## yttrium scandium aluminum nitride (Y₂Sc₄AlN₇) (space group Imm2), +2% [100] uniaxial strain
PBE results
cell length a: 3.298 Å
length of lattice vector b: 4.609 Å
c-axis length: 22.64 Å
density: 4.657 g/cm^3
average distance from each atom to its closest neighbor: 2.252 Å
minimum first-shell coordination distance d_min of N: 2.160 Å

## strontium zirconium tin oxide (Sr₃Zr₂SnO₉) (space group P4/mmm)
rigid-ion Morse (force field) results
atomic volume: 14.1 Å³ per atom

## barium niobium titanium oxide (Ba₂NbTiO₆) (space group P4/mmm), +2.25% [100]/[001] shear strain
PBEsol results
remark: without LO-TO splitting
highest optical phonon frequency at Γ: 670 cm⁻¹

## Mn₂SeSO₈ (space group Amm2)
MACE-MPA-0 (machine-learned potential) results
GH: 29.22 GPa
Hill-averaged Young's modulus: 75.44 GPa
Poisson's ratio (Voigt–Reuss–Hill average): 0.291
longitudinal sound velocity vl (polycrystalline): 5.273 km s⁻¹
transverse acoustic velocity vT in polycrystalline form: 2.863 km s⁻¹
ΘD (elastic): 398.9 K

## GeSi₄C₅ (space group I4̄)
MS2 results
hole effective mass (harmonic mean over directions): 0.476 m₀

## CoCu (space group Cmmm), at 5 GPa
r²SCAN results
D(E) averaged from about 0.2 eV below to about 0.2 eV above EF: 0.655 states/eV per atom
mean Fermi velocity ⟨vF⟩: 4.422 10⁵ m/s
electron spin polarization in an energy window around EF: -58.56 %
max. atomic spin moment ms: 1.836 μB

## Zn₄Se₃Te (space group P3m1)
WC results
remark: doubtful: it includes the strain energy of another functional's geometry
heat of formation: -0.50 eV per atom

## La2Au4AgPb (space group R-3m)
MACE-MPA-0 (machine-learned potential) results
compression modulus: 67 GPa

## InAuO (space group Cmme), at 3 GPa
PBE+D3 results
D(E) averaged from about 0.2 eV below to about 0.2 eV above EF: 0.097 states/eV per atom

## Sb₂PCl (space group P3m1), 6 GPa
PBEsol results
D(E) averaged from about 0.4 eV below to about 0.4 eV above EF: 0.318 states/eV per atom

## In2CO (space group P3m1)
SevenNet-l3i5 (machine-learned potential) results
heat of formation: -0.19 eV per atom

## Sb₃B₅N₈ (space group Pmm2)
PET-OMat-S (machine-learned potential) results
remark: doubtful: it includes the strain energy of another functional's geometry
heat of formation: 0.06 eV per atom

## BaNi₂GeAs (space group C2/m), -1% [010] uniaxial strain
PBEsol results
calculated VBM–CBM gap: 0.00 eV

## yttrium silicide (YSi₃) (space group Pm3̄m), 10 GPa
PBEsol results
cell length a: 3.971 Å
density: 4.592 g/cm^3
average distance from each atom to its closest neighbor: 2.808 Å
average nearest-neighbor distance at the 12-coordinate Si site: 2.808 Å

## wurtzite InN (space group P63mc), at 3 GPa
HSE06+SOC results
calculated lowest direct bandgap: 0.647 eV
lab value: InN (wurtzite, P63mc) at ambient pressure: band gap = 0.7 eV (298 K, approximate)

## palladium nickel germanide (PdNiGe₂) (space group P2₁/m), ε_biax = +3% in the (001) plane
PBEsol results
cell length a: 5.726 Å
length of lattice vector b: 3.590 Å
c-axis length: 5.774 Å
density: 8.684 g/cm^3
average distance from each atom to its closest neighbor: 2.404 Å
minimum first-shell coordination distance d_min of Ni: 2.338 Å

## magnesium tantalum oxide (MgTa₂O₆) (space group P4₂/mnm), +3.6% [001] uniaxial strain
PBEsol results
remark: doubtful: the k-points may have missed a band edge, or a crossing of bands
me*: 1.28 m₀

## γ-CuBr (space group F4̄3m), ε_biax = +1% in the (001) plane
PET-OMAD-S (machine-learned potential) results
atomic volume: 21.9 Å³ per atom
lab value: unstrained CuBr (F-43m): volume = 23.09 Å³/atom (diffraction)

## rock-salt TiC
r²SCAN results
atomic volume: 10.2 Å³ per atom
lab value: volume = 10.13 Å³/atom (diffraction)

## nickel cobalt silicide (NiCo₂Si₆) (space group P3̄m1), 5 GPa
PBE results
D(E) averaged from about 0.2 eV below to about 0.2 eV above EF: 0.230 states/eV per atom

## L12 MnPt3 (space group Pm-3m)
rev-vdW-DF2 results
second-order elastic constant C12: 187.1 GPa
second-order elastic constant C44: 119.2 GPa
max. atomic spin moment ms: 3.684 μB
Poisson's ratio (Voigt–Reuss–Hill average): 0.319
longitudinal sound velocity vl (polycrystalline): 4.490 km s⁻¹
transverse acoustic velocity vT in polycrystalline form: 2.313 km s⁻¹
lab value: ordered moment = 3.6 μB (for Mn, 77 K, neutron diffraction with magnetization)

## GeSi₇ (space group C2/m), ε_biax = -1.5% in the (010) plane
r²SCAN results
cell length a: 24.94 Å
length of lattice vector b: 3.895 Å
c-axis length: 6.594 Å
density: 2.803 g/cm^3
average distance from each atom to its closest neighbor: 2.333 Å
minimum first-shell coordination distance d_min of Ge: 2.368 Å

## FePd₄ intermetallic (space group R3̄m)
EAM (force field) results
atomic volume: 14.2 Å³ per atom

## barium zirconium lead oxide (Ba₂ZrPbO₆) (space group I4/m), ε_biax = +1.6% in the (001) plane
PBEsol results
atomic volume: 15.3 Å³ per atom